Simulation summary

Experimentally, Cs2Se3 (Cmc21) has a volume of 37.86 Å³/atom (diffraction).
Task: estimate the r2SCAN result for Cs$_{2}$Se$_{3}$ in Cmc2$_{1}$.
Answer: volume per atom 38.9 Å³/atom